Computed values

[rVV10] AuI [No. 12], free-standing 2D crystal, 2 layers (remark: doubtful): mean electron mass = 1.25 electron masses
[PET-OMAD-S (machine-learned potential)] BaCuSn2(001) surface [No. 63], 4.6 Å film: surface energy = 0.7 J/m²
[evGW0@PBEsol] In3Al2Sb5 [No. 8], neutral Al-on-In antisite defect (AlIn) (site 1 of 2), 30-atom cell: calculated widest gap near the Fermi level = 0.916 eV, calculated gap between filled and empty levels = 0.916 eV
[LDA] Ta2Mn [No. 139]: density of states within about 0.2 eV of the Fermi level = 0.407 states/eV per atom, mean Fermi velocity = 5.961 10⁵ m/s
[r²SCAN+D3(BJ)] Pd4Ag5(001) surface [No. 139], 4.0 Å film: calculated band gap = 0.0 eV
[LDA] Cu8In3Sn [No. 156], neutral vacancy on the In sublattice (VIn) (next to 12 Cu and 4 In), 36-atom cell, from the pure elements (remark: doubtful: it includes the strain energy of another functional's geometry): defect formation energy = 0.5 eV
[HSE12s] Zr2VCo2Cu [C2/m]: volume = 15 Å³ per atom
[HSE06] AgAu7CuSn2 [No. 8] (remark: doubtful: the cell and its end members may not have kept one structure): energy of mixing from Au8CuSn2 and Ag8CuSn2 in the C2/m structure = -12.12 meV/atom
[r²SCAN-L] Y2RhSi2 [No. 12], Pt dopant on a Rh site (PtRh), 1 in 6: density of states within about 0.4 eV of the Fermi level = 0.601 states/eV per atom
[optB88-vdW] B20 PdAl, As dopant on a Pd site (AsPd), 1 in 16 (remark: doubtful: it includes the strain energy of another functional's geometry): substitution energy = 2.6 eV
[r²SCAN] YZr3(10-11) surface [No. 194], 7.7 Å film: density of states within about 0.2 eV of the Fermi level = 1.058 states/eV per atom
[HSE12s] Sn5Se5S(100) surface [No. 12], 12.2 Å film: calculated band gap = 0.0 eV
[r²SCAN] Mg6RhAg(100) surface [No. 139], 11.4 Å film: mean distance to the nearest neighbour = 2.784 Å, distance between the film's outermost nuclei = 9.450 Å, shortest distance between two atoms = 2.596 Å
[HISS] BiRhBr6 [No. 5], free-standing 2D crystal, 1 layer: mean electron mass = 2.73 electron masses
[PBEsol] TiTa4Mo5 [No. 123], Hf dopant on a Ti site (HfTi), 1 in 4: substitution energy = 0.2 eV
[HSE06@PBE] SnO2 [No. 164], free-standing 2D crystal, 3 layers: calculated smallest direct gap = 4.093 eV [measured: bulk SnO2 (rutile, P42/mnm): band gap = 3.8 eV (powder, UV-vis-NIR diffuse reflectance)]
[PBEsol] Sc5AsSe5 [C2/m], (100) surface, 11.4 Å film: density of states within about 0.2 eV of the Fermi level = 0.513 states/eV per atom
[HSE06] Mg7ZnO8 [No. 47], N dopant on an O site (NO) (site 1 of 4), 1 in 16 (remark: doubtful: the run may have ended in a false, metastable or unconverged electronic or spin state): calculated widest gap near the Fermi level = 3.562 eV, calculated gap between filled and empty levels = 0.075 eV, largest spin moment on one atom = 0.541 μB
[r²SCAN] La5Ag4Al [No. 123], Tl dopant on an Al site (TlAl), 1 in 4: lattice constant a = 3.798 Å, lattice constant c = 19.35 Å, mean distance from the doped site to its 8 nearest neighbours = 3.393 Å, change in volume per atom = 0.652 %
[r²SCAN+SOC] MgLa7 [Fm-3m]: density of states within about 0.4 eV of the Fermi level = 1.267 states/eV per atom
[r²SCAN] Ti2Ir2CoCuAl2 [No. 115], neutral vacancy on the Co sublattice (VCo), 32-atom cell: mean outward shift of the defect site's first shell of neighbours = -0.056 Å, largest shift of a host atom = 0.087 Å
[r²SCAN+D3(BJ)] PtSe4 [P21/c], sheet, 1 layer: work function = 5.0 eV
[PBEsol] MgPd2Ag6(001) surface [No. 12], 12.0 Å film: surface energy = 1.3 J/m²
[SevenNet-l3i5 (machine-learned potential)] Sr2Ir4SnSb3 [No. 21], Ge dopant on a Sb site (GeSb) (5-fold site), 1 in 9: substitution energy = 0.0 eV